PBE run on KF (Fm-3m), +3.6% biaxial strain in the (111) plane, other dimensions held finished: static dielectric constant = 8.1 [experiment: unstrained KF (Fm-3m): static permittivity = 5.5 (table mostly at 300 K)]
PET-MAD-S 1.6 (machine-learned potential) run on Rb4STe (R-3m) finished: volume = 44.8 Å³ per atom
PBEsol run on rhombohedral Mg2TiSiO6 (R3) finished: mean electron effective mass = 2.09 electron masses
PBE run on CsRbZrCl6 (F-43m), +1.6% uniaxial strain along [110] finished: energy relative to the unstrained cell = 0.176 meV/atom, uniaxial stress, positive in tension = 0.173 GPa
PBEsol run on cubic zirconium mononitride (F-43m) finished: volume = 14.9 Å³ per atom [experiment: ZrN (Fm-3m): volume = 11.99 Å³/atom (diffraction)]
PBEsol run on tetragonal NaPtGe3 (I4mm) finished: theoretical band gap = 0.00 eV
rev-vdW-DF2 run on W3MoSe8 (Pmm2), +1.6% uniaxial strain along [100], other dimensions held finished: mean distance to the nearest neighbour = 2.543 Å, shortest distance from Mo to its first shell of neighbours = 2.544 Å, longest distance from Mo to its first shell of neighbours = 2.550 Å
RPBE run on diamond cubic elemental tin finished: volume = 37.8 Å³ per atom [experiment: volume = 34.19 Å³/atom (diffraction)]
RPBE+D3 run on trigonal SnSiC2 (P3m1), -2.25% (0001) biaxial strain finished: volume = 12.8 Å³ per atom
LDA run on ZnGaAlO4 (R3m), +3.38% shear strain between [11-20] and [1-100] (remark: doubtful) finished: hole mass (harmonic mean over directions) = 1.238 m_e
RPBE run on Li2PdO2 (Immm), +3% biaxial strain in the (100) plane (remark: without LO-TO splitting) finished: highest zone-center phonon frequency = 512 cm⁻¹
PBEsol run on C11b tungsten silicide finished: lattice constant a = 3.204 Å, lattice constant c = 7.820 Å, density = 9.930 g/cm³, mean distance to the nearest neighbour = 2.597 Å, shortest distance from W to its first shell of neighbours = 2.609 Å, longest distance from W to its first shell of neighbours = 2.615 Å [experiment: a = 3.21, c = 7.829 Å (tetragonal), density = 9.75 g/cm³ (MoSi2 type (C11b), X-ray density)]
r2SCAN+rVV10 run on tetragonal TlCu4Se3 (P4/mmm) (remark: doubtful: it includes the strain energy of another functional's geometry) finished: formation energy = -0.24 eV per atom
MACE-MPA-0 (machine-learned potential) run on FeCoNiAl (P4mm), +1.5% shear strain between [100] and [001] finished: energy relative to the unstrained cell = 0.994 meV/atom, shear stress = 1.792 GPa
rVV10 run on trigonal GeSSe (P-3m1) finished: density of states within about 0.2 eV of the Fermi level = 0.254 states/eV per atom
AM05 run on tetragonal magnesium metatitanate (P4mm) (remark: doubtful: the cell is unstable against strain in DFT) finished: elastic constant C11 = 164.8 GPa, elastic constant C12 = 31.21 GPa, elastic constant C13 = 37.09 GPa, elastic constant C33 = 64.34 GPa, elastic constant C44 = -136.7 GPa